Calculated properties

tetragonal Sr2CaRuO6 (space group No. 87); mBEEF; magnetic moment 0.20 μB/atom
FeIn (space group P6/mmm); SCAN+rVV10; magnetic moment 1.18 μB/atom
rhombohedral CaCuF6 (space group No. 148), biaxially strained by -1.6% in the (0001) plane; PBEsol; magnetic moment 0.12 μB/atom
orthorhombic Y2TiIn2 (space group No. 71); HSE06; magnetic moment 0.45 μB/atom
orthorhombic CoCuIn2 (space group No. 44); PBEsol+SOC; magnetic moment 0.05 μB/atom
orthorhombic iron vanadate (space group No. 22); PBEsol; magnetic moment 0.00 μB/atom
rhombohedral Hf2Mn3Ir (space group No. 166); HSE06 (remark: not the ground state); magnetic moment 1.39 μB/atom
trigonal Cs2PbMnBr6 (space group No. 164); r²SCAN; magnetic moment 0.50 μB/atom
cubic MnRhPtIn (space group No. 216); WC; magnetic moment 1.16 μB/atom
tetragonal BaFe2Si2N (space group No. 139); WC; magnetic moment 0.40 μB/atom
trigonal V2SSe2Te (space group No. 156); r²SCAN; magnetic moment 0.40 μB/atom
trigonal Pd4CuIn (space group No. 156), constrained to the Ag4CuIn lattice; MS1; magnetic moment 0.12 μB/atom
D019 WCo3 (space group P63/mmc), -3% uniaxial strain along [0001]; r²SCAN+rVV10; magnetic moment 0.27 μB/atom
Ni2CuAgC8N8 (space group Amm2); LDA (remark: doubtful: the run may have ended in a false, metastable or unconverged electronic or spin state); magnetic moment 0.00 μB/atom
orthorhombic manganese telluride (space group No. 36); vdW-DF-C09; magnetic moment 0.00 μB/atom
GdFClI (space group R3m); r²SCAN+D3(BJ); magnetic moment 1.75 μB/atom
tetragonal Fe2NiZnN (space group No. 123); r²SCAN+rVV10; magnetic moment 1.00 μB/atom
cubic Fe3PdO (space group No. 221); MS-PBEl; magnetic moment 1.67 μB/atom
Fe2IrZn (space group P4/mmm); LDA; magnetic moment 1.48 μB/atom
monoclinic HfVSi2O7 (space group No. 5), at p = 4.5 GPa; PBEsol; magnetic moment 0.27 μB/atom
CoPt3 (space group Pm-3m), +1.5% biaxial strain in the (001) plane; r²SCAN+SOC; magnetic moment 0.76 μB/atom [lab value: unstrained Co0.25Pt0.75 (Pm-3m): saturation moment per atom = 0.7 μB]
rhombohedral RbOsF6 (space group No. 166); optB86b-vdW; magnetic moment 0.38 μB/atom
trigonal TiCrSe2 (space group No. 162); r²SCAN (remark: doubtful: it relaxed to a cell whose proportions differ from the given one's by over 8%); magnetic moment 1.42 μB/atom
cubic ScNiCoIn (space group No. 216); rev-vdW-DF2+SOC; magnetic moment 0.21 μB/atom